First-principles data

[HSE06] Au₂BeSiSe₄ (I-42m, tetragonal): highest zone-centre vibration of the computed cell = 507.5 cm⁻¹
[PBEsol+SOC] Zn₂AgZr (F-43m, cubic): volume = 16.5 Å³/atom
[r²SCAN] Na2AcYTe2S2 (P2/m) (remark: doubtful): mean electron mass = 0.48 m_e
[PBEsol] CuRuHfSi₂ (I-4m2, tetragonal) (remark: without LO-TO splitting): top optical phonon = 532 cm-1
[PBEsol] Zr₂GeTiO₈ (I-4, tetragonal): lowest optical phonon at the zone centre (negative if imaginary) = 149.8 cm⁻¹, mean lattice thermal conductivity at 300 K = 5.425 W/(m K), lattice thermal conductivity across the c axis at 300 K = 6.140 W/(m K), mean lattice thermal conductivity at 300 K with a single isotope of each element = 5.449 W/(m K)
[HSE06] Ti5Si (R32): calculated band gap = 0.00 eV
[PET-OMat-S (machine-learned potential)] chalcopyrite AlCuTe₂, -1.6% equibiaxial strain in (001): energy relative to the unstrained cell = 2.720 meV/atom, mean in-plane stress, positive in tension = -0.965 GPa
[PBEsol] YAgCa₂ (P4mm, tetragonal) (remark: without LO-TO splitting): top optical phonon = 161 cm-1
[PBEsol] GaAl4N2P3 (I-4m2), +1.6% biaxial strain in the (001) plane: volume = 15.8 Å³/atom
[PBEsol] η-Mn₃N₂, biaxially strained by +3% in the (001) plane, cell otherwise fixed: density of states within about 0.4 eV of the Fermi level = 0.587 states/eV per atom, highest zone-centre vibration of the computed cell = 661.5 cm⁻¹, largest spin moment on one atom = 2.690 μB, energy relative to the unstrained cell = 20.56 meV/atom, mean in-plane stress, positive in tension = 10.11 GPa; vs observed: unstrained Mn3N2 (I4/mmm): ordered moment = 3.4 μB (for Mn, 11 K, neutron powder diffraction)
[HSE06+D3(BJ)] In₄Se₅S (Cm, monoclinic), uniaxially strained by +1.2% along [010]: calculated band gap = 1.00 eV
[HSE06] TiSi₂S₆ (P-31m, trigonal) (remark: without LO-TO splitting): top optical phonon = 420 cm-1
[rVV10] PtNa₂I₆ (R-3, rhombohedral), uniaxially strained by +1.5% along [11-20]: energy relative to the unstrained cell = 0.454 meV/atom, uniaxial stress, positive in tension = 0.279 GPa
[HSE06] Al4LaY (F-43m): density of states within about 0.2 eV of the Fermi level = 0.590 states/eV per atom
[PBE0+SOC] RbIn4I5 (I4/m), +0.75% biaxial strain in the (001) plane: calculated band gap = 3.04 eV
[PBEsol] BiAuKCs (Ama2, orthorhombic): energy of formation = -0.39 eV/atom
[SevenNet-l3i5 (machine-learned potential)] AlFe₄VSi₂ (R-3m, rhombohedral): bulk modulus = 284 GPa
[r2SCAN+D3(BJ)] ZrAl₂O₅ (Cmcm, orthorhombic): energy of formation = -3.39 eV/atom
[r²SCAN] Pb₃SrS₄ (R-3m, rhombohedral), uniaxially strained by +0.5% along [1-100]: volume = 27.0 Å³/atom
[HISS] KCaYF6 (P-6): bulk modulus = 79 GPa
[HSE06] LaAg3In2 (Cmmm): density of states within about 0.2 eV of the Fermi level = 0.393 states/eV per atom
[LDA] RbK₃SeTe (R3m, rhombohedral): mean electron mass = 0.28 m_e
[PBEsol] Ga₂MnSO₃ (P1, triclinic) (remark: not the ground state): net moment = 0.71 μB/atom
[r2SCAN+SOC] Ga₃Zn₃Ti (R-3m, rhombohedral): energy of formation = -0.22 eV/atom